1. anti-ThCr2Si2-type La₂BiO₂, biaxial ε∥ = -0.8%, (001) plane: HSE06 computed band gap 0.00 eV
2. Sr₂CuAl (R3m), lattice parameters set to Sr₂PtAl values: r2SCAN+rVV10 density of states within about 0.2 eV of the Fermi level 0.928 states/eV per atom, mean Fermi velocity 3.325 10⁵ m/s
3. Nb (Fddd): HSE06 volume 18.2 Å³/atom; vs expt.: Nb (Im-3m): volume 18.56 Å³/atom (diffraction)
4. NbVN₂ (Pmm2), 1/1 SL: HSEsol density of states within about 0.4 eV of the Fermi level 0.074 states/eV per atom, shear modulus (Hill average) 269.6 GPa, Young's modulus (Hill average) 651.2 GPa, Poisson's ratio (Hill average) 0.208, longitudinal speed of sound in a polycrystal 9.794 km/s, transverse speed of sound in a polycrystal 5.948 km/s
5. ordered W₀.₂Mo₀.₈ (C2/m): EAM (force field) (remark: without LO-TO splitting) highest zone-center phonon frequency 274 cm-1
6. Ti₃RhNi₂ (P4/mmm): SevenNet-l3i5 (machine-learned potential) (remark: without LO-TO splitting) highest zone-center phonon frequency 274 cm-1
7. HfTi₂Zn (P4/mmm): r2SCAN formation energy -0.08 eV/atom
8. ordered Ta₀.₅Nb₀.₅W₃ (P4/mmm): HISS density of states within about 0.2 eV of the Fermi level 0.284 states/eV per atom
9. Ca₂La₂Ir (P4/mmm): r2SCAN formation energy -0.38 eV/atom
10. ordered Ba₀.₅Ca₀.₅Au (P4/mmm): r2SCAN density of states within about 0.2 eV of the Fermi level 0.716 states/eV per atom, Drude plasma energy (mean over directions) 4.795 eV, Drude plasma energy (in the basal plane) 4.782 eV, Drude plasma energy (along c) 4.820 eV, resistivity times mean free path, ρλ (mean over directions) 14.07 10⁻¹⁶ Ω m², resistivity times mean free path, ρλ (in the basal plane) 13.83 10⁻¹⁶ Ω m²
11. AgIr₇ (P4/mmm), biaxial ε∥ = -1.5%, (110) plane: HSE06 lowest optical phonon at the zone centre (negative if imaginary) 53.72 cm⁻¹
12. MoPt₄ (I4/m), biaxial ε∥ = +0.5%, (001) plane: r2SCAN strain normal to the (001) plane -0.551 %